Simulation summary

r²SCAN run on ordered ZnGa₂Se₂.₅S₁.₅ in P2₁, No. 4 finished: bulk modulus K = 49 GPa
r²SCAN run on ordered Na₀.₇₅Li₀.₂₅CdAlP₂ in P1, No. 1 finished: bulk modulus K = 47 GPa
r²SCAN+D4 run on tantalum triselenide (TaSe₃) in P2₁/m, No. 11 finished: bulk modulus K = 44 GPa
r²SCAN run on Li2Cu2SiTe3Se in Cm finished: bulk modulus K = 48 GPa
r²SCAN run on lanthanum phosphate (LaPO₄) in P2₁/c, No. 14 finished: bulk modulus K = 116 GPa; vs expt.: bulk modulus 125 GPa (single crystal, high-pressure single-crystal X-ray diffraction)
r²SCAN run on NbIr₃Zn₂ in R-3m, No. 166, NM calculation finished: bulk modulus K = 227 GPa
r²SCAN run on LiBeGaAs2 in P-4m2 finished: bulk modulus K = 69 GPa
r²SCAN+rVV10 run on LiMg2GaTe4 in Pmn21 finished: bulk modulus K = 34 GPa
r²SCAN+rVV10 run on Bi₂GaTiVO₉ in Cm, No. 8 finished: bulk modulus K = 87 GPa
r²SCAN run on Na₃HI₂ in Cmcm, No. 63 finished: bulk modulus K = 15 GPa
r²SCAN run on Y₂Pd in I4/mmm, No. 139 finished: bulk modulus K = 66 GPa
r²SCAN run on Pb₂Mo₃O₈ in R3m, No. 160 finished: bulk modulus K = 47 GPa
r²SCAN run on ordered Mg₀.₅Zn₀.₅O in Pbam, No. 55 finished: bulk modulus K = 128 GPa
r²SCAN run on Zn2VO4 in Imma finished: bulk modulus K = 182 GPa
r²SCAN+U+rVV10 run on GeWO₅ in P4/n, No. 85 finished: bulk modulus K = 70 GPa
r²SCAN+rVV10 run on InAl₁₁Sb₁₂ in Pmn2₁, No. 31 finished: bulk modulus K = 56 GPa
r²SCAN+U run on orthorhombic copper germanate finished: bulk modulus K = 52 GPa; vs expt.: bulk modulus 40 GPa (energy-dispersive synchrotron X-ray diffraction)
r²SCAN+rVV10 run on CaBe₄SnO₇ in P6₃mc, No. 186 finished: bulk modulus K = 200 GPa
r²SCAN run on CuTiRuO₆ in Pna2₁, No. 33 finished: bulk modulus K = 189 GPa
r²SCAN run on MnFeRh₂ in Fm-3m, No. 225 finished: bulk modulus K = 202 GPa
r²SCAN run on ReOsB₃ in P6₃mc, No. 186 finished: bulk modulus K = 358 GPa
r²SCAN run on YHf2Re6 in P63/mmc finished: bulk modulus K = 253 GPa
r²SCAN run on TaMo₃₅N₁₉ in Cm, No. 8 finished: bulk modulus K = 321 GPa
r²SCAN+rVV10 run on Ag₂HgSiTe₄ in P-42m, No. 111 finished: bulk modulus K = 46 GPa